DFT results

Compound & Symmetry & System & Method & Remark & Result & experiment \\
\hline
CaSiGe & R3m & (11-20) surface, 11.7 Å film & r2SCAN & - & work function φ 3.09 eV & - \\
(110) bcc iron surface & Im$\bar{3}$m & 6.0 Å slab & BLYP & - & density of states N(E) averaged over approximately E$_F$ ± 0.2 eV 1.066 states/eV per atom; electron spin polarization in an energy window around E$_F$ -66.25 %; maximum local spin moment 2.769 μB & - \\
(001) monoclinic ordered Hf$_{0.5}$Zr$_{0.5}$O$_2$ surface & P2$_1$/c & 8.1 Å slab & HSE06@PBE & - & calculated minimum direct energy gap 5.064 eV & - \\
Hf2CoCu & P4/mmm & neutral Hf-on-Co antisite, 32-atom cell, from the pure elements & r2SCAN & doubtful: it includes the strain energy of another functional's geometry & defect formation enthalpy ΔH$_f$ 1.39 eV & - \\
SnSi5 & P-3m1 & neutral Si vacancy (site 5 of 5), 36-atom cell, Si-rich & PBEsol & - & defect formation enthalpy ΔH$_f$ 0.76 eV & - \\
rhombohedral ordered MgGe$_{0.5}$Si$_{0.5}$O$_3$ & R3 & gallium incorporated on the silicon sublattice, 1/4 substitution & LDA & doubtful: the moment doesn't fit the electron count, so bands are partly filled on this k-mesh & calculated maximum gap around the Fermi energy 4.047 eV; calculated HOMO-LUMO energy gap ΔE$_{HL}$ 0.000 eV & - \\
trigonal GaAl$_2$As$_3$ & P3m1 & - & PBEsol & - & calculated maximum gap around the Fermi energy 1.067 eV; calculated HOMO-LUMO energy gap ΔE$_{HL}$ 1.067 eV & - \\
scheelite-type sodium perrhenate & - & - & r2SCAN & - & calculated minimum direct energy gap 3.854 eV & - \\
tin antimonide & - & (100) thin film, roughly 9 angstroms thick & LDA & - & work function φ 4.48 eV & - \\
monoclinic VReSi4 (vanadium rhenium silicide) & C2/m & (1 0 0)-oriented surface, 15.3 Å film & PBE & - & density of states N(E) averaged over approximately E$_F$ ± 0.2 eV 0.416 states/eV per atom & - \\
PbSe & Cmcm & sheet, 2 layers & HSE06@PBE & - & E$_{vac}$ − E$_{CBM}$ 3.22 eV & PbSe (Fm-3m): electron affinity 4.2 eV \\
HfZrGe2O8 & I-4 & neutral Ge vacancy (site 2 of 2), 24-atom cell, from the pure elements & MACE-MPA-0 (machine-learned potential) & - & defect formation enthalpy ΔH$_f$ 10.40 eV & - \\
SnBiSbTe4 & R3m & - & r²SCAN+rVV10 & - & harmonic mean of the directional hole effective masses 0.071 m_e & - \\
rhombohedral SrTiNi$_2$Sb$_2$ & R3m & - & MACE-MPA-0 (machine-learned potential) & - & formation energy from the elements -0.62 eV atom⁻¹ & - \\
(110) tetragonal RhCoAl$_2$ surface & P4/mmm & 6.2 Å slab & PBE & - & average distance from each atom to its closest neighbor 2.488 Å; slab thickness d between the centres of the outermost atoms 4.250 Å; shortest interatomic contact 2.417 Å & - \\
(11$\bar{2}$0) trigonal SnGe$_2$ surface & P3m1 & H-terminated 8.5 Å slab & PBEsol & - & calculated minimum direct energy gap 0.838 eV & - \\
zincblende gallium nitride & F$\bar{4}$3m & - & HSE06@PBE & - & calculated maximum gap around the Fermi energy 3.239 eV; calculated HOMO-LUMO energy gap ΔE$_{HL}$ 3.239 eV & band gap 3.3 eV (zincblende, 0 K) \\
gold & - & substitutional silver impurity, 1/27 substitution & PBE & doubtful & density of states N(E) averaged over approximately E$_F$ ± 0.4 eV 0.278 states/eV per atom & - \\
InScZnO4 & R3m & (11-20) surface, 6.8 Å film & r2SCAN & - & calculated minimum direct energy gap 2.353 eV & - \\
trigonal ordered Sn$_{0.375}$Si$_{0.125}$Ge$_{0.5}$ & P3m1 & gallium incorporated on the silicon sublattice, 1/4 substitution & PBE & - & unit-cell edge length a 4.287 Å; lattice constant c 14.10 Å; mean dopant-site bond length (CN = 4) 2.582 Å; change in cell volume per atom 0.413 % & - \\
vanadium monoselenide & - & (11$\bar{2}$0) thin film, roughly 7 angstroms thick & HSE06 & not the ground state & maximum local spin moment 2.550 μB & - \\
(010) orthorhombic ScZrGa$_2$Ge$_2$ surface & Amm2 & 9.7 Å slab & LDA & doubtful: it includes the strain energy of another functional's geometry & surface energy per unit area 1.54 J/m^2 & - \\
fluorite-type strontium fluoride & - & - & PBEsol & - & average volume per atom 16.0 Å³/atom & volume 16.26 Å³/atom (diffraction) \\
(010) monoclinic InAl$_2$AsSb$_2$ surface & Cm & 4.4 Å slab & r2SCAN & - & E$_{vac}$ − E$_{CBM}$ 3.65 eV & - \\
covellite copper(II) sulfide & - & neutral sulfur vacancy (5-fold site), 36-atom simulation cell, S-rich chemical potentials & PET-MAD-S 1.6 (machine-learned potential) & - & defect formation enthalpy ΔH$_f$ 2.83 eV & - \\
RhSn & P213 & (001) surface, 7.6 Å film & rSCAN & - & density of states N(E) averaged over approximately E$_F$ ± 0.2 eV 0.568 states/eV per atom & - \\
triclinic H$_2$Zn$_4$AsPO$_{10}$ & P1 & - & PBEsol & doubtful & harmonic mean of the directional hole effective masses 2.789 m_e & - \\
(11$\bar{2}$0) rhombohedral Al$_2$CS surface & R3m & 6.9 Å slab & PW91 & - & E$_{vac}$ − E$_{CBM}$ 3.76 eV & - \\
trigonal Pt$_3$SSe$_5$ & P31m & - & PBE & doubtful: it includes the strain energy of another functional's geometry & formation energy from the elements -0.35 eV atom⁻¹ & - \\
cubic cesium hexachloroplatinate & Fm$\bar{3}$m & neutral interstitial lithium atom, 36-atom supercell, referenced to the pure elements & r²SCAN+D3(BJ) & doubtful: it includes the strain energy of another functional's geometry & defect formation enthalpy ΔH$_f$ -1.50 eV & - \\
tetragonal ZrPbGeSiO$_8$ & I$\bar{4}$ & - & MACE-MPA-0+D3(BJ) (machine-learned potential) & - & modulus of rigidity (Hill average) 68.59 GPa; E$_{VRH}$ 182.9 GPa; elastic tensor component C$_{11}$ 314.1 GPa; elastic tensor component C$_{12}$ 156.5 GPa; elastic tensor component C$_{13}$ 123.3 GPa; elastic tensor component C$_{33}$ 239.0 GPa & - \\
(100) monoclinic MgZn$_5$O$_6$ surface & C2 & 9.7 Å slab & PBE+D3(BJ) & doubtful: it includes the strain energy of another functional's geometry & surface energy per unit area 1.27 J/m^2 & - \\